First-principles data

PBE+D3(BJ) run on HfZr2TaSe8 in #10, -2.4% strain applied along the [001] axis finished: volume per atom = 22.8 A^3/atom
DFT-PBE run on CaGaGeH in P3m1, +1% biaxial strain in the (0001) plane finished: volume per atom = 18.2 A^3/atom [expt.: unstrained CaGaGeH (P3m1): volume = 17.90 Å³/atom (diffraction)]